Simulation summary

Within r²SCAN, CuMoO4 in I4_1/a is found to have a ρ_calc of 5.41 g/cm³, a ΔE vs. competing phases of 124 meV/atom and a cohesive energy (E_coh) of 5.01 eV atom⁻¹.

orthorhombic YMnO3 was studied in r²SCAN, where its max. atomic moment equals 3.24 Bohr magnetons, its saturation magnetic polarisation Js equals 0.00 T and its energy gain of the FM state over the most stable alternative spin configuration equals -5 meV per magnetic atom. In the lab, it shows an ordered moment of 3.89 μB (for Mn, the amplitude of a sinusoidal modulation, at 1.7 K, by neutron diffraction, on a polycrystal). In the lab, YMnO3 (hexagonal, P63cm) shows a saturation moment per atom of 0.04 μB (in a saturating field, average per Mn over oxygen-deficient strained film on Al2O3 with coexisting ferromagnetic and antiferromagnetic regions, SQUID magnetometry).

CdZn2BeTe4 in I-42m was studied in r2SCANh, where its calculated Eg^dir equals 2.59 eV and its ρ_calc equals 5.59 g/cm³.

Within GGA-PBE, scheelite-type BaWO4 in I41/a is found to have a volume per atom of 17.4 A^3/atom.

1T-ZrS2 was studied in optB86b-vdW, where its net magnetization equals 0.00 μB/atom.

Within r2SCAN+rVV10, FrFeSe2 in C2/c is found to have a formation enthalpy of -0.94 eV atom⁻¹.

cubic perovskite BaGeO3 was studied in r²SCAN, where its ρ_calc equals 7.13 g/cm³ and its cohesive energy (E_coh) equals 5.19 eV atom⁻¹. Experiment gives BaGeO3 (hexagonal) a density of 4.73 g/cm³.

Within r²SCAN, Hf3Co2PdSn3 in P-62m is found to have a K0 of 145 GPa.

ThCo2Sn2 in P4/nmm was studied in r²SCAN, where its formation enthalpy equals -0.25 eV atom⁻¹.

LiVS2 in R-3m was studied in r²SCAN, where its max. atomic moment equals 1.66 Bohr magnetons and its saturation magnetic polarisation Js equals 0.00 T.

Within PBE+U, MnPdCl6 in R-3 is found to have a calculated energy gap of 0.92 eV.

Within r2SCAN+rVV10, CsLiWO4 in F-43m is found to have a net magnetization of 0.00 μB/atom.

Lu6Co6Ni16Al in P3m1 was studied in r²SCAN (remark: the magnetic order is undecided), where its net magnetization equals 0.00 μB/atom.

NaHP2O6 in P-1 was studied in GGA-PBE, where its formation enthalpy equals -1.99 eV atom⁻¹.

Ti2MnH6 in Fm-3m was studied in r²SCAN, where its net magnetization equals 0.31 μB/atom.

HgZn2Cl6 in P1 was studied in HSE, where its calculated energy gap equals 4.15 eV.